Compound, Symmetry, System, Method, Remark, Result
NbTlK3O3F3, I4mm, -, r2SCAN, -, electronic contribution to the dielectric constant from r2SCAN 3.16
In2TiO5, Pnma, -, r2SCAN+rVV10, -, shear modulus G 82 GPa; Young's modulus E 216 GPa
Mo4Al3B4, Immm, (001) surface, r2SCAN, -, workfunction 4.2 eV
Cu19O20, P-1, -, r2SCAN+U+rVV10, -, volumetric mass density 6.22 g/cc; formation energy ΔEcp relative to the most competing phases 34 meV atom⁻¹; total DOS at the Fermi energy 0.05 per eV per atom
Zn2As2O7 (zinc pyroarsenate), P2_1/c, -, r2SCAN, -, electronic contribution to the dielectric constant from r2SCAN 3.60
V2BeO6, P4_32_12, -, r2SCAN+U, -, formation enthalpy -2.4 eV atom⁻¹
CaCu5-type Ni5Th (10-11) surface, -, -, r2SCAN, -, specific surface energy 2.2 J m-2
La3Ge2Si (010) surface, Pnma, -, RPBE, -, N adsorption energy (RPBE) -1.16 eV
Y2ThSiON4, I4/mcm, -, r2SCAN, -, volumetric mass density 7.58 g/cc; formation energy ΔEcp relative to the most competing phases -12 meV atom⁻¹; cohesive energy of the solid 6.72 eV atom⁻¹
MgSrB2O5, C2/c, -, "a hybrid's calculation of manganese's light (HSE06 ΔSCF on r2SCAN+U's structure, scaled to measurement)", -, Eem(Mn²⁺) 1.81 eV
Bi4BaLi2O12, C2/m, -, r2SCAN+rVV10, -, volumetric mass density 7.01 g/cc; cohesive energy of the solid 4.08 eV atom⁻¹
Lu4CaCs2Te8 (100) surface, Pmma, -, "HSE06, as a correction to r2SCAN+rVV10", -, IP_HSE06 1.35 eV; HSE06 electron affinity of the most stable surface -0.32 eV
YNd2SbO7, C222_1, -, PBEsol, 4f moments left out, magnetization M 0.0 Bohr magnetons per atom
NaCaZrNbO6, P21, -, r2SCAN, -, magnetization M 0.0 Bohr magnetons per atom
K2Ba2O3, R-3m, -, HSE06, -, computed band-gap energy 3.8 eV
MoW18NS34, P3m1, -, r2SCAN+rVV10, -, formation enthalpy -0.8 eV atom⁻¹